Ta2Si in P-3m1, -3% biaxial strain in the (10-10) plane, other dimensions held / GGA-PBEsol / lowest optical phonon at the zone centre (negative if imaginary) 130.4 cm⁻¹
BaBe2PAs in I4mm / r2SCAN meta-GGA / lowest optical phonon at the zone centre (negative if imaginary) 86.13 cm⁻¹
CaLaRu2Sn2 in P4mm / GGA-PBEsol / phonon-limited resistivity at 300 K 70 μΩ cm
cubic perovskite SrFeO3 in Pm-3m / r2SCAN+rVV10 / volume 11 Å³ per atom
CdCaTe2 in P4/mmm / RPA@r2SCAN / formation energy -1.1 eV per atom
CaPdRhP2 in I-4m2 / PET-OMat-S (machine-learned potential) / bulk modulus 123 GPa
Ni4Mg2In5Sn in P-42m / GGA-PBEsol / volume 19 Å³ per atom
KRhO2 in R3m / revTPSS / hole mass (harmonic mean over directions) 4.270 m_e
LaAgO3 in R-3c / SevenNet-l3i5 (machine-learned potential) / formation energy -1.7 eV per atom
SiGe5 in Imm2 / rSCAN / formation energy 0.0 eV per atom
Rh7Ga in Fm-3m, +0.8% uniaxial strain along [001] / HSE06 hybrid DFT / lowest optical phonon at the zone centre (negative if imaginary) 118.3 cm⁻¹
Ti6AlIn2N3 in C2/m / HSE06 hybrid DFT / volume 14 Å³ per atom
Ti2Pt2GeSi in P-4m2 / r2SCAN meta-GGA / theoretical smallest direct gap 1.100 eV
CsRbOsO2F4 in Cm, +1.5% (001) biaxial strain / GGA-PBEsol / volume 18 Å³ per atom
NbPt6Sn in P4/mmm / MACE-MPA-0 (machine-learned potential) (remark: without LO-TO splitting) / highest zone-center phonon 199 cm⁻¹
VRuNi in P-6m2 / GGA-PBEsol / formation energy -0.1 eV per atom
Fe2IrZn in P4/mmm / GGA-PBEsol / density of states within about 0.2 eV of the Fermi level 0.666 states/eV per atom / mean Fermi velocity 3.912 10⁵ m/s / spin polarisation near the Fermi level -19.53 % / shear modulus (Hill average) 82.80 GPa / Young's modulus (Hill average) 219.2 GPa / elastic constant C11 260.5 GPa
ZnMg4Se2Te3 in I-4m2 / r2SCAN+rVV10+SOC / formation energy -1.1 eV per atom
MgPbHg2S4 in Cm / r2SCAN meta-GGA / theoretical smallest direct gap 1.075 eV
MgPt2Zn3 in P6/mmm / DFT-LDA / bulk modulus 150 GPa
Pb2Ge7Si3 in P3m1 / vdW-DF3-opt2 / volume 25 Å³ per atom
In5N4As in Imm2 / HSE06 hybrid DFT / volume 17 Å³ per atom
Sr2PbS4 in P21/m, on the lattice of Sr2GeS4 / GGA-PBEsol / lowest optical phonon at the zone centre (negative if imaginary) -83.83 cm⁻¹
Ca2MgSe3 in P-3m1 / GGA-PBEsol / lowest optical phonon at the zone centre (negative if imaginary) 91.09 cm⁻¹ / mean electronic relative permittivity 6.138 / long-wavelength refractive index (mean over directions) 2.478 / birefringence (extraordinary less ordinary index) 0.005
CuSn in P2/m / OFR2 / density of states within about 0.4 eV of the Fermi level 0.405 states/eV per atom
TlMgInCl6 in P312 / optB88-vdW / theoretical band gap 3.0 eV
CaZn3Se3Te in R3m / AM05 / hole mass (harmonic mean over directions) 0.266 m_e
LaAgIn5 in P4/mmm / WC / density of states within about 0.4 eV of the Fermi level 0.427 states/eV per atom
Cu3PtGa4 in P4/mmm / GGA-PBEsol (remark: without LO-TO splitting) / highest zone-center phonon 195 cm⁻¹
TiO2(B), uniaxial strain ∥ [010]: +0.5% / HSE06 hybrid DFT / theoretical smallest direct gap 4.568 eV; vs experiment: unstrained TiO2 (anatase, I41/amd): smallest direct gap 3.98 eV (experiment quoted from earlier work)
Na4Zr2Se3S3 in Cm / PBEsol0+SOC / volume 23 Å³ per atom
CdHg4S2Se3 in R3m / r2SCAN meta-GGA (remark: without LO-TO splitting) / highest zone-center phonon 256 cm⁻¹